stannite CuZn2InS4 (I-42m), +1.6% uniaxial strain along [110]
functional: DFT-r2SCAN
volume per atom: 20.5 Å³/atom

Ra2NaO6I (#225)
functional: DFT-r2SCAN
volume per atom: 15.3 Å³/atom

CaZn2S2Te (P3m1)
functional: DFT-PBEsol
volume per atom: 25.6 Å³/atom

chalcopyrite InAgTe2
functional: PET-OMAD-S (machine-learned potential)
volume per atom: 33.2 Å³/atom
expt.: volume 33.02 Å³/atom (diffraction)

Ni3Nb2Mg (#123), -1.6% (001) biaxial strain
functional: HSEsol
volume per atom: 13.2 Å³/atom

CdZnAgTi (#99)
functional: DFT-r2SCAN
volume per atom: 17.0 Å³/atom

SrBa4Te5 (#166), under uniaxial strain of +2.4% in the [0001] direction
functional: DFT-PBEsol
volume per atom: 40.9 Å³/atom

HfZrSnS6 (Cm)
functional: rVV10
volume per atom: 23.4 Å³/atom

Bi2Te2O7 (#12)
functional: DFT-PBEsol
volume per atom: 16.2 Å³/atom

TiSiN2O (#9)
functional: PET-OMAD-S (machine-learned potential)
volume per atom: 14.1 Å³/atom

V2TiMo3C6 (#156)
functional: r2SCAN+SOC
volume per atom: 9.8 Å³/atom

Cd3Hg2S2Te3 (#44)
functional: DFT-r2SCAN
volume per atom: 31.2 Å³/atom

Ti4NbMo3N4 (I4mm)
functional: BEEF-vdW
volume per atom: 12.3 Å³/atom

ZnSiP2 (#33)
functional: PET-MAD-S 1.6 (machine-learned potential)
volume per atom: 19.0 Å³/atom

In4Al2NSbAs4 (Pm), +0.5% uniaxial strain along [100]
functional: PET-MAD-S 1.6 (machine-learned potential)
volume per atom: 25.0 Å³/atom

HfPtSi (F-43m), at 10 GPa
functional: DFT-PBEsol
volume per atom: 17.4 Å³/atom
expt.: HfPtSi (Pnma) at ambient pressure: volume 15.91 Å³/atom (diffraction)

GaAl6N3P4 (R3m)
functional: DFT-r2SCAN
volume per atom: 16.0 Å³/atom

IrRuO4 (#65)
functional: DFT-PBEsol
volume per atom: 10.4 Å³/atom

Cd6TeS5 (P1)
functional: PET-OMat-S (machine-learned potential)
volume per atom: 24.6 Å³/atom

RbCdIrCl6 (P312)
functional: HISS
volume per atom: 29.9 Å³/atom

Ga5N2PAs2 (#160)
functional: DFT-PBEsol
volume per atom: 17.4 Å³/atom

SnY3C (#221)
functional: DFT-PBEsol
volume per atom: 22.6 Å³/atom

SnAl4Pt (#123)
functional: rev-vdW-DF2
volume per atom: 20.1 Å³/atom

ZrRuCoGa (F-43m)
functional: DFT (LDA)
volume per atom: 14.0 Å³/atom